At the revTPSS level, V_C[0] (site 2 of 2) in ordered Si₃.₅Ge₁.₅C₂ in R3, rhombohedral (42-atom host supercell) shows a calculated max. energy gap near E_F of 0.461 eV and a calculated energy separation between the highest filled and lowest empty states of 0.000 eV. At the PBEsol level, As_In in InP (substituted fraction x = 1/16) shows a calculated max. energy gap near E_F of 0.494 eV and a calculated energy separation between the highest filled and lowest empty states of 0.494 eV. When undoped InP (cubic (-43m), F-43m) is measured, the band gap is 1.35 eV. At the PBEsol level, N_O (next to 4 Zn) in ordered Mg₀.₁₂₅Zn₀.₈₇₅O in I4̄2m, tetragonal (substituted fraction x = 1/16) (remark: doubtful) shows a calculated max. energy gap near E_F of 0.668 eV. At the r²SCAN+rVV10 level, Sb_Te (site 3 of 4) in ordered ZnSe₀.₅Te₀.₅ in P3m1, trigonal (substituted fraction x = 1/12) (remark: doubtful: the moment doesn't fit the electron count, so bands are partly filled on this k-mesh) shows a calculated max. energy gap near E_F of 0.544 eV and a calculated energy separation between the highest filled and lowest empty states of 0.000 eV. Experimentally, undoped ZnSe0.5Te0.5 (alloy, F-43m) has a band gap of 2.12 eV. At the r²SCAN+D3(BJ)-ATM level, Sn_Sb (site 4 of 4) in Ga₅Al₂Sb₇ in I4̄m2, tetragonal (with 14.3% tin) (remark: doubtful) shows a calculated max. energy gap near E_F of 0.389 eV. At the DD-PBE0 level, Cl substituting for S (site 2 of 3) in InPS3Se in P1 (1 in 18) shows a calculated max. energy gap near E_F of 1.753 eV, a calculated energy separation between the highest filled and lowest empty states of 1.753 eV, a total magnetic moment per cell of 1 μB and a largest single-site spin moment (m_max) of 0.243 μB. At the DD-r²SCANH level, LaZn₃N₃ in P6₃/mmc, hexagonal shows a calculated max. energy gap near E_F of 1.862 eV and a calculated energy separation between the highest filled and lowest empty states of 1.862 eV. At the PBE0-1/3 level, P_As in Ag₂AlAsS₄ in P1, triclinic (substituted fraction x = 1/4) (remark: doubtful: the cells may differ in a second way, such as a distortion that only some of them made, so their differences needn't come from the stated change) shows a calculated max. energy gap near E_F of 3.357 eV and a calculated energy separation between the highest filled and lowest empty states of 3.357 eV. According to r²SCANh, hexagonal perovskite BaNiO₃ has a calculated max. energy gap near E_F of 2.870 eV and a calculated energy separation between the highest filled and lowest empty states of 2.870 eV. According to HSE06, LiAcSbH in P3m1, trigonal has a calculated max. energy gap near E_F of 1.969 eV and a calculated energy separation between the highest filled and lowest empty states of 1.969 eV. According to HSE06, Ru substituting for Sc (site 2 of 2) in Sc2S3 in Fddd (1 in 16) (remark: doubtful) has a calculated max. energy gap near E_F of 1.465 eV. Experimentally, undoped Sc2S3 (Fddd) has a band gap of 2.53 eV (powder, diffuse reflection spectroscopy). At the PBEsol level, V_Rb[0] in ordered Cs₁.₅Rb₀.₅CuP in Pm, monoclinic (32-atom host supercell) (remark: doubtful: the moment doesn't fit the electron count, so bands are partly filled on this k-mesh) shows a calculated max. energy gap near E_F of 0.918 eV and a calculated energy separation between the highest filled and lowest empty states of 0.000 eV. At the r2SCAN level, Ta_Zr in ZrSiC₂ in P3m1, trigonal (substituted fraction x = 1/9) shows a calculated max. energy gap near E_F of 1.016 eV and a calculated energy separation between the highest filled and lowest empty states of 0.000 eV. At the r2SCAN level, a neutral N interstitial in Sr3VN3 in Cmcm (28-atom cell) (remark: doubtful) shows a calculated max. energy gap near E_F of 0.547 eV. According to r²SCANh, V_Mg[0] (site 1 of 2) in Mg₂Cd₄ZnSe₇ in R3m, rhombohedral (42-atom host supercell) has a calculated max. energy gap near E_F of 1.566 eV, a calculated energy separation between the highest filled and lowest empty states of 0.151 eV, a total magnetic moment per cell of 2 μB and a largest single-site spin moment (m_max) of 0.341 μB. At the HISS level, HgZn₅SeTe₅ in Cm, monoclinic shows a calculated max. energy gap near E_F of 1.826 eV and a calculated energy separation between the highest filled and lowest empty states of 1.826 eV. According to BEEF-vdW, Frᵢ[0] in Fr₂Ni₃S₄ in Fmmm, orthorhombic (36-atom host supercell) has a calculated max. energy gap near E_F of 0.882 eV and a calculated energy separation between the highest filled and lowest empty states of 0.000 eV. At the HSE06 level, VTaO₄ in I4₁md, tetragonal shows a calculated max. energy gap near E_F of 2.768 eV, a calculated energy separation between the highest filled and lowest empty states of 2.768 eV and a largest single-site spin moment (m_max) of 1.646 μB. According to PBEsol, a neutral native vanadium interstitial in PbVAsO₆ in P312, trigonal (27-atom host supercell) (remark: doubtful) has a calculated max. energy gap near E_F of 0.266 eV. At the optB88-vdW level, Ru_Ir in TaIrGe in F4̄3m, cubic (substituted fraction x = 1/8) shows a calculated max. energy gap near E_F of 0.781 eV and a calculated energy separation between the highest filled and lowest empty states of 0.000 eV. When undoped TaIrGe (cubic half-Heusler (LiAlSi-type), F-43m) is measured, the band gap is 1.64 eV (ceramic, 300 K, UV-vis diffuse reflectance). At the GW (G₀W₀@r²SCAN) level, Al₇P₄As₃ in P1, triclinic shows a calculated max. energy gap near E_F of 2.268 eV and a calculated energy separation between the highest filled and lowest empty states of 2.268 eV. According to r2SCAN, Cd_Ge (5-fold site) in CaGe₂O₅ in Pbam, orthorhombic (substituted fraction x = 1/8) has a calculated max. energy gap near E_F of 2.969 eV and a calculated energy separation between the highest filled and lowest empty states of 0.380 eV. At the HSE06 level, Hf_Ga in wurtzite GaAs in P6₃mc, hexagonal (with 6.25% hafnium) (remark: doubtful: the moment doesn't fit the electron count, so bands are partly filled on this k-mesh) shows a calculated max. energy gap near E_F of 1.426 eV, a calculated energy separation between the highest filled and lowest empty states of 0.000 eV, a total magnetic moment per cell of 0.750 μB and a largest single-site spin moment (m_max) of 0.223 μB. When undoped GaAs (phase not stated) is measured, the band gap is 1.43 eV (near room temperature). According to PBEsol, V_Cd[0] in CuCd₂GaTe₄ in I4̄2m, tetragonal (32-atom host supercell) has a calculated max. energy gap near E_F of 0.454 eV and a calculated energy separation between the highest filled and lowest empty states of 0.000 eV.